## Zr4PdCu3 (Pmm2, No. 25)
r²SCAN results
remark: the magnetic order is undecided
maximum local moment m_max: 0.23 Bohr magnetons
saturation magnetic polarisation Js: 0.00 T
absolute spin polarisation at the Fermi level: 0.00 %
energy gain of the FM state over the most stable alternative spin configuration: -2 meV per magnetic atom

## MnMoTeO6 (P2_12_12, No. 18)
r²SCAN+U+rVV10 results
maximum local moment m_max: 4.20 Bohr magnetons
saturation magnetic polarisation Js: 0.00 T
energy gain of the FM state over the most stable alternative spin configuration: -10 meV per magnetic atom

## Mg8V5O16 (C2/m, No. 12)
r²SCAN+U results
remark: the magnetic order is undecided
maximum local moment m_max: 1.50 Bohr magnetons
saturation magnetic polarisation Js: 0.00 T
energy gain of the FM state over the most stable alternative spin configuration: -37 meV per magnetic atom

## Zn8Ga15WO32 (R-3m)
r²SCANh results
remark: the magnetic order is undecided
maximum local moment m_max: 1.44 Bohr magnetons
saturation magnetic polarisation Js: 0.06 T

## Fe5Ni3 (Cmmm, No. 65)
r²SCAN results
maximum local moment m_max: 3.01 Bohr magnetons
saturation magnetic polarisation Js: 2.10 T
absolute spin polarisation at the Fermi level: 58 %
energy gain of the FM state over the most stable alternative spin configuration: 139 meV per magnetic atom
experiment: Fe0.625Ni0.375 (alloy): saturation moment per atom = 1.914 μB (2 K, mean moment, mainly fcc)

## CeTc4P2 (Cmmm, No. 65)
r²SCAN results
maximum local moment m_max: 0.74 Bohr magnetons
saturation magnetic polarisation Js: 0.00 T
absolute spin polarisation at the Fermi level: 0.00 %
energy gain of the FM state over the most stable alternative spin configuration: -9 meV per magnetic atom

## LaCoB (P4/nmm, No. 129)
r²SCAN results
maximum local moment m_max: 0.07 Bohr magnetons
saturation magnetic polarisation Js: 0.08 T
absolute spin polarisation at the Fermi level: 3 %

## Zr8MnCu (P-3m1, No. 164)
r²SCAN results
maximum local moment m_max: 4.21 Bohr magnetons
saturation magnetic polarisation Js: 0.00 T
absolute spin polarisation at the Fermi level: 0.00 %
energy gain of the FM state over the most stable alternative spin configuration: -54 meV per magnetic atom

## Ca2Fe2Ge2N (C2/m, No. 12)
r²SCAN results
maximum local moment m_max: 2.31 Bohr magnetons
saturation magnetic polarisation Js: 0.00 T
absolute spin polarisation at the Fermi level: 0.00 %
energy gain of the FM state over the most stable alternative spin configuration: -158 meV per magnetic atom

## Y12Co6Te (Im-3, No. 204)
r²SCAN results
maximum local moment m_max: 0.95 Bohr magnetons
saturation magnetic polarisation Js: 0.05 T
absolute spin polarisation at the Fermi level: 56 %
energy gain of the FM state over the most stable alternative spin configuration: 6 meV per magnetic atom

## Re7Fe3 (P21)
r²SCAN results
maximum local moment m_max: 2.34 Bohr magnetons
saturation magnetic polarisation Js: 0.49 T
absolute spin polarisation at the Fermi level: 15 %
energy gain of the FM state over the most stable alternative spin configuration: 9 meV per magnetic atom

## Fe4Ir3 (C2/m)
r²SCAN results
maximum local moment m_max: 3.14 Bohr magnetons
saturation magnetic polarisation Js: 1.80 T
absolute spin polarisation at the Fermi level: 30 %

## CeCoGe3 (I4mm, No. 107)
r²SCAN results
maximum local moment m_max: 0.88 Bohr magnetons
saturation magnetic polarisation Js: 0.00 T
absolute spin polarisation at the Fermi level: 0.00 %
energy gain of the FM state over the most stable alternative spin configuration: -7 meV per magnetic atom
experiment: saturation moment per atom = 0.086 μB (single crystal, in a saturating field, along c, magnetization)

## RbUI6 (R-3)
r²SCAN+rVV10 results
maximum local moment m_max: 1.44 Bohr magnetons
saturation magnetic polarisation Js: 0.00 T
energy gain of the FM state over the most stable alternative spin configuration: -3 meV per magnetic atom

## Ti5Zn2Al (P4/mmm)
r²SCAN results
remark: the magnetic order is undecided
maximum local moment m_max: 0.73 Bohr magnetons
saturation magnetic polarisation Js: 0.08 T
absolute spin polarisation at the Fermi level: 7 %

## LaGd7Mo12O48 (Cm, No. 8)
r²SCAN results
remark: the magnetic order is undecided
maximum local moment m_max: 6.86 Bohr magnetons
saturation magnetic polarisation Js: 0.07 T
energy gain of the FM state over the most stable alternative spin configuration: 0.0 meV per magnetic atom

## Hg2NiTeO6 (R-3, No. 148)
HSE06 results
maximum local moment m_max: 1.75 Bohr magnetons
saturation magnetic polarisation Js: 0.00 T
energy gain of the FM state over the most stable alternative spin configuration: -5 meV per magnetic atom

## Ni14ZnSi (I4/mmm)
r²SCAN results
maximum local moment m_max: 0.83 Bohr magnetons
saturation magnetic polarisation Js: 0.55 T
absolute spin polarisation at the Fermi level: 67 %
energy gain of the FM state over the most stable alternative spin configuration: 51 meV per magnetic atom

## Bi8CuAl7(BO3)16 (P1, No. 1)
r²SCAN results
remark: the magnetic order is undecided
maximum local moment m_max: 0.95 Bohr magnetons
saturation magnetic polarisation Js: 0.02 T
energy gain of the FM state over the most stable alternative spin configuration: 0.0 meV per magnetic atom

## SrNi2(PO4)2 (P-1, No. 2)
r²SCAN+U results
maximum local moment m_max: 1.71 Bohr magnetons
saturation magnetic polarisation Js: 0.00 T
energy gain of the FM state over the most stable alternative spin configuration: -3 meV per magnetic atom

## MnFeSi (P3m1)
r²SCAN results
remark: the magnetic order is undecided
maximum local moment m_max: 2.65 Bohr magnetons
saturation magnetic polarisation Js: 0.37 T
absolute spin polarisation at the Fermi level: 99 %

## Mn4Co5Zn (P4/mmm, No. 123)
r²SCAN results
remark: the magnetic order is undecided
maximum local moment m_max: 3.02 Bohr magnetons
saturation magnetic polarisation Js: 0.00 T
absolute spin polarisation at the Fermi level: 0.00 %
energy gain of the FM state over the most stable alternative spin configuration: -3 meV per magnetic atom

## MnIr2Al4 (R-3m, No. 166)
r²SCAN results
maximum local moment m_max: 3.51 Bohr magnetons
saturation magnetic polarisation Js: 0.37 T
absolute spin polarisation at the Fermi level: 29 %
energy gain of the FM state over the most stable alternative spin configuration: 10 meV per magnetic atom

## GdCuSb2 (P4/nmm)
r²SCAN+rVV10 results
remark: the magnetic order is undecided
maximum local moment m_max: 7.08 Bohr magnetons
saturation magnetic polarisation Js: 0.00 T
absolute spin polarisation at the Fermi level: 0.00 %
energy gain of the FM state over the most stable alternative spin configuration: -3 meV per magnetic atom

## HoScTe (P4/nmm, No. 129)
r²SCAN+rVV10 results
remark: 4f moments left out; the magnetic order is undecided
maximum local moment m_max: 0.47 Bohr magnetons
saturation magnetic polarisation Js: 0.00 T
absolute spin polarisation at the Fermi level: 0.00 %
energy gain of the FM state over the most stable alternative spin configuration: -2 meV per magnetic atom

## Zr6CoAl2 (P-62m)
r²SCAN results
remark: the magnetic order is undecided
maximum local moment m_max: 0.11 Bohr magnetons
saturation magnetic polarisation Js: 0.08 T
absolute spin polarisation at the Fermi level: 12 %
energy gain of the FM state over the most stable alternative spin configuration: 2 meV per magnetic atom

## Li2V6O13 (C2/m, No. 12)
r²SCAN results
maximum local moment m_max: 1.10 Bohr magnetons
saturation magnetic polarisation Js: 0.30 T
absolute spin polarisation at the Fermi level: 100 %
energy gain of the FM state over the most stable alternative spin configuration: 5 meV per magnetic atom

## Fe6AlSn (P4/mmm)
r²SCAN results
maximum local moment m_max: 2.74 Bohr magnetons
saturation magnetic polarisation Js: 1.71 T
absolute spin polarisation at the Fermi level: 33 %
energy gain of the FM state over the most stable alternative spin configuration: 64 meV per magnetic atom

## TcBe16Sn15As32 (P-4)
r²SCAN results
remark: the magnetic order is undecided
maximum local moment m_max: 0.69 Bohr magnetons
saturation magnetic polarisation Js: 0.01 T
energy gain of the FM state over the most stable alternative spin configuration: 0.0 meV per magnetic atom

## Sr2MnAs2 (Ibam, No. 72)
r²SCAN results
maximum local moment m_max: 3.99 Bohr magnetons
saturation magnetic polarisation Js: 0.00 T
energy gain of the FM state over the most stable alternative spin configuration: -215 meV per magnetic atom

## HfFe4Ge2 (P4_2/mnm, No. 136)
r²SCAN results
maximum local moment m_max: 2.58 Bohr magnetons
absolute spin polarisation at the Fermi level: 20 %
energy gain of the FM state over the most stable alternative spin configuration: 5 meV per magnetic atom

## Cs8Cu16AuV7Se32 (P1, No. 1)
r²SCAN+rVV10 results
remark: the magnetic order is undecided
maximum local moment m_max: 0.25 Bohr magnetons
saturation magnetic polarisation Js: 0.01 T
energy gain of the FM state over the most stable alternative spin configuration: 0.0 meV per magnetic atom